DFT results

| crystal | space group | system | experiment | functional | remark | result |
|---|---|---|---|---|---|---|
| BaYAgSSe2 | Cmcm, No. 63 | - | - | rSCAN | doubtful: it includes the strain energy of another functional's geometry | ΔEf -1.8 eV per atom |
| Al2B4N5P | R3, No. 146 | 2D slab, 1 layer | - | PBEsol+D3 | doubtful | ionisation energy 5.4 eV |
| La2AgIn3 | P3m1 | (11-20) surface, 7.3 Å film | - | r²SCAN | - | work function 3.6 eV |
| Ru2CoNiAl4 (100) | I4/mmm, No. 139 | 6.2 Å film | - | r²SCAN | - | mean NN distance 2.480 angstrom; film thickness (nucleus to nucleus) 4.200 angstrom; separation of the closest pair of atoms 2.406 angstrom |
| Pd2Ge | P31m | Ga substituting for Pd (11-fold site), 1 in 18 | - | optB88-vdW | doubtful: it includes the strain energy of another functional's geometry | substitutional energy 0.6 eV |
| bismuth orthoborate (BiBO3) | P21/c, No. 14 | - | a = 6.585, b = 5.027, c = 8.349 Å (experimental cell quoted from Z. Naturforsch. B 59, on the paper's own axes) | HSE | - | unit-cell edge length a 6.623 angstrom; b-axis length 5.068 angstrom; cell length c 8.430 angstrom; ρ_calc 6.640 g/cm3; mean NN distance 1.531 angstrom; cell angle beta (conventional cell) 108.8 ° |
| Hf4NbN5 | I4/m | (001) surface, 9.0 Å film | - | GAM | - | work function 2.5 eV |
| Mg2VRh5B2 | P4/mbm, No. 127 | neutral vacant Rh site (Va_Rh) (14-fold site), 40-atom cell, from the pure elements | - | r²SCAN | doubtful: a label or description may not fit the structure that was computed | energy of formation 2.7 eV |
| FeSi | Pm-3m | Sn substituting for Fe, 25% Sn | - | DFT-LDA | - | mean density of states in a window of roughly ±0.4 eV centred on EF 0.660 states/eV per atom |
| chalcopyrite ZnGeP2 | I-42d | W substituting for Ge, 1 in 10 | undoped ZnGeP2 (I-42d): band gap 2.05 eV (experimental pseudodirect gap quoted from Landolt-Börnstein) | r²SCAN+rVV10 | - | calculated maximum gap around the Fermi energy 0.520 eV; calculated ε(lowest unoccupied) − ε(highest occupied) 0.290 eV |
| B82-Zr2Al | - | - | - | rev-vdW-DF2 | - | elastic constant C33 194.5 GPa; elastic constant C44 55.08 GPa; VRH Poisson's ratio 0.281; polycrystalline P-wave velocity 5.596 km s⁻¹; vt (polycrystal) 3.087 km s⁻¹; Debye characteristic temperature from elastic data 373.6 K |
| ordered Ag3In0.5Al0.5 | R-3, No. 148 | Mg on the In site (Mg_In), 1 in 4 | - | r²SCAN | - | unit-cell edge length a 7.702 angstrom; cell length c 8.458 angstrom; ⟨dNN⟩ (dopant site, 12-fold coordination) 2.944 angstrom; volume change per atom -0.809 % |